Computed values

ferroelectric LiTaO3, +1.2% isotropic strain within the (0001) plane; DFT (PBE); computed E_g (direct): 3.691 eV [experiment: unstrained LiTaO3 (R3c): smallest direct gap = 4.9 eV (298 K)]
In4S5Se in C2; r²SCAN+D4; computed E_g (direct): 0.660 eV
CdZnTe2 in Pmn21; DFT (PBE); computed E_g (direct): 0.717 eV
Ge2ZrSiO6 in Pmm2; r²SCANh; computed E_g (direct): 3.330 eV
PbAs2S2Te2 in R-3m; DFT-LDA; computed E_g (direct): 0.237 eV
RhTaO4 in I41md; HSE06@PBE; computed E_g (direct): 2.662 eV
SnGe5Te6 in Pm; HSE06@PBE; computed E_g (direct): 0.440 eV
MgCaZnO3 in P3m1; HSE03; computed E_g (direct): 3.312 eV
hexagonal BN; DFT-LDA; computed E_g (direct): 3.385 eV [experiment: BN (hexagonal (layered), P63/mmc): smallest direct gap = 6.42 eV (film, 300 K, photocurrent excitation spectroscopy)]
BiSb5Se9, sheet, +2.4% uniaxial strain in its plane, at right angles to a shortest lattice vector; HSE06@PBE; computed E_g (direct): 1.224 eV
LuInTa2O8 in P2, +3% isotropic strain within the (001) plane; DFT-LDA; computed E_g (direct): 3.679 eV
tetragonal BaTiO3 in P4mm; HSE06 hybrid DFT; computed E_g (direct): 3.673 eV [experiment: smallest direct gap = 3.05 eV (tetragonal, single crystal, 298 K, from k^2 extrapolation, optical absorption edge)]
Ge2SbInS5 in P3m1, in the Ge2SbGaS5 lattice; rev-vdW-DF2; computed E_g (direct): 0.644 eV
AlTaO4 in C2/m, -3.6% isotropic strain within the (001) plane; GW (G0W0@PBE); computed E_g (direct): 6.643 eV
Sc5InN6 in P2/m; HSE03; computed E_g (direct): 1.336 eV
orthorhombic tridymite (SiO2) in C2221, biaxially strained by +1.5% in the (001) plane, cell otherwise fixed; DFT (PBE); computed E_g (direct): 6.338 eV [experiment: unstrained SiO2 (P42/mnm): optical gap = 8.75 eV (single crystal, 290 K, optical absorption threshold)]